r²SCAN predicts that the (001) surface of Ta2NiRhB2 (Pmn21, #31) (NSP calculation) has a surface energy of 3.05 J/m2.

HSE gives Y2O2Te (I4/mmm, #139) a calculated band gap of 1.67 eV.

r2SCAN+rVV10 gives cubic antiperovskite Sr3SiO (Pm-3m) a shear modulus of 43 GPa and a Young's modulus of 103 GPa.

r²SCAN gives CsScO2 (P63/mmc, #194) a density of 5.40 g/cm³ and a cohesive energy of 5.40 eV/atom.

r²SCAN predicts that ZrRh2 (Pnma, #62) has a bulk modulus of 203 GPa.

r²SCAN gives FeRh2Pd (P4/mmm, #123) a volume of 13.8 Å³/atom.

r2SCAN+rVV10 gives KBa4C12H8 (P3m1, #156) a density of 3.69 g/cm³, an energy above competing phases of 21 meV/atom, a cohesive energy of 5.15 eV/atom and a states at Fermi level of 0.08 per eV per atom.

r²SCAN predicts that GaSnF7 (Imma, #74) has a bulk modulus of 33 GPa.

HSE gives Ba10Au3I17 (P21/m, #11) a calculated band gap of 2.10 eV.

r²SCAN gives the (0001) surface of MgThGe3O9 (R-3) a surface energy of 0.95 J/m2.

r²SCAN gives BaLu2O4 (Pnma, #62) a mean electron effective mass of 0.61 m_e.

r2SCAN+rVV10 gives Ag2In2Te3Se (C2, #5) a shear modulus of 13 GPa and a Young's modulus of 37 GPa.

r²SCAN gives Ba2IrO5 (Pnma) a volume of 15.1 Å³/atom.

r²SCAN gives a H_i center in CoNi8Ga3 (C2/m, #12) a binding energy of one added H atom of 0.36 eV, a volume that one added H atom takes up of 1.9 Å³, a change of the cell's net moment with one H atom added of -0.82 μB and a net moment lost on adding one H atom of 0.82 μB.

band alignment (HSE06, as a correction to r2SCAN) gives the (010) surface of NdSm2Ta3O12 (C2/c, #15) (against: SiC) (remark: 4f levels left out) a barrier for electrons from cubic SiC by HSE06 of 1.73 eV, a barrier for holes from cubic SiC by HSE06 of 1.71 eV and a limiting barrier from cubic SiC by HSE06 at the most stable face of 1.71 eV.

In experiments on NdTaO4 (C2/c), the volume is 13.12 Å³/atom (diffraction). r2SCAN0 predicts that fergusonite-type NdTaO4 has a volume of 13.1 Å³/atom.

r²SCAN gives Li3BaCaPN4 (P21, #4) a calculated least direct gap of 2.44 eV.

r²SCAN gives HfCoGa5 (P4/mmm, #123) a shear modulus of 60 GPa and a Young's modulus of 155 GPa.

r²SCAN predicts that NaSn2(PO4)3 (R-3, #148) has a hole self-trapping energy of 0.99 eV, a depth of the self-trapped hole's level of 2.40 eV and a depth of the level of a hole self-trapped on O of 2.40 eV.

Experimentally, SiC (phase not stated) has an electron mass of 0.6 m_e (mean value). r²SCAN gives SiC (Pnma) a density-of-states mass of the electrons of 0.65 mₑ, a density-of-states mass of the holes of 1.88 mₑ, an electrons' least distance to the next band, among the states near their edge of 0.00 eV, an electron mass in the lightest direction of 0.29 mₑ, an electron mass in the heaviest direction of 0.50 mₑ and a distance from the electrons' edge to the other spin's of 0.00 eV.

r2SCAN+rVV10 predicts that MgInF3 (Pm-3m, #221) has a formation energy of -3.01 eV/atom.

a search for surface states (r2SCAN+rVV10) predicts that Sm3AsS3 (R3c) (remark: may differ on a face or cut of like energy; 4f levels left out) has a calculated part of the gap that surface states fill of 0.63 eV, a calculated reach of filled surface states into the gap of 0.63 eV and a calculated reach of empty surface states into the gap of 0.00 eV.

r2SCAN+rVV10 predicts that KNaSb(AsF6)F4 (P1, #1) has a net magnetic moment of 0.00 μB/atom.

HSE gives Si3O3N2 (Cmc21, #36) a calculated band gap of 6.57 eV.